formula, space group, system, experiment, theory, remark, result
rock-salt NaI, -, "+1% biaxial strain in the (111) plane, other dimensions held", -, DFT-PBEsol, -, hole effective mass (harmonic mean over directions) 0.755 mₑ; energy relative to the unstrained structure 0.737 meV atom⁻¹; mean in-plane stress (negative in compression) 0.367 GPa
RbInZr2O6, "I-42m, No. 121", at 6 GPa, -, DFT-PBE, -, unit cell dimension a 5.654 angstrom; unit-cell edge length c 8.277 angstrom; ρ_calc 6.010 g/cm³; mean distance to the closest neighbouring atom 2.178 angstrom; min. Rb–1NN distance 2.819 angstrom; longest Rb–neighbour distance in the first coordination sphere 3.102 angstrom
ZrSnS4, -, "2D sheet, on the lattice of ZrSnSe4", -, DFT (LDA), -, E_vac − E_CBM 6.54 eV
Nb4BCS2, P-3m1, -, -, DFT-PBEsol, -, density of electronic states g(E) within roughly 0.2 eV on either side of the Fermi level 0.410 states/eV per atom
BaSnP2O8, "C2/m, No. 12", +0.8% uniaxial strain along [001], "unstrained BaSnP2O8 (C2/m): optical gap = 3.65 eV (UV absorption edge, UV-Vis absorption)", HSE06@PBE, -, theoretical VBM–CBM gap 5.85 eV
BaFBr, "P4/nmm, No. 129", on the lattice of BaFCl, unstrained BaFBr (P4/nmm): band gap = 8.3 eV (excitation spectrum threshold), DFT (LDA), -, theoretical smallest direct gap 4.355 eV
C54 TiSi2, "Fddd, No. 70", -3% biaxial strain in the (010) plane, -, DFT (r2SCAN), -, density of electronic states g(E) within roughly 0.2 eV on either side of the Fermi level 0.326 states/eV per atom; energy relative to the unstrained structure 40.17 meV atom⁻¹; mean in-plane stress (negative in compression) -16.52 GPa
FeCoNi2, R-3m, -1% biaxial strain in the (0001) plane, -, EAM (force field), -, energy relative to the unstrained structure 2.556 meV atom⁻¹; mean in-plane stress (negative in compression) -3.781 GPa
BaSnHf2O6, P4/mmm, -, -, MACE-MPA-0 (machine-learned potential), -, formation energy per atom -3.06 eV/atom
Ga6AsSb5, "Cm, No. 8", -, -, PET-MAD-S 1.6 (machine-learned potential), without LO-TO splitting, top zone-centre optical mode 238 cm^-1
Co2NiCu2, "Imm2, No. 44", +0.5% biaxial strain in the (010) plane, -, EAM (force field), -, cell volume per atom 11.4 Å^3/atom
SnWO5, I4mm, -, -, DFT-PBEsol, -, cell volume per atom 18.6 Å^3/atom
Fe6PdNi, "P4/mmm, No. 123", -, -, DFT (LDA), doubtful: it includes the strain energy of another functional's geometry, formation energy per atom 0.12 eV/atom
ordered Ge1.5Si1.5N4, "P-6, No. 174", +3.6% biaxial strain in the (0001) plane, -, DFT-PBE, -, strain perpendicular to the (0001) plane -1.193 %
galaxite (MnAl2O4), -, on the lattice of MnFe2O4, -, DFT-PBEsol, -, magnetic moment per atom 0.71 μB per atom
CaNiO2, "R-3m, No. 166", -, -, DFT-PBEsol, -, hole effective mass (harmonic mean over directions) 0.979 mₑ; largest atomic spin magnetic moment 1.502 μ_B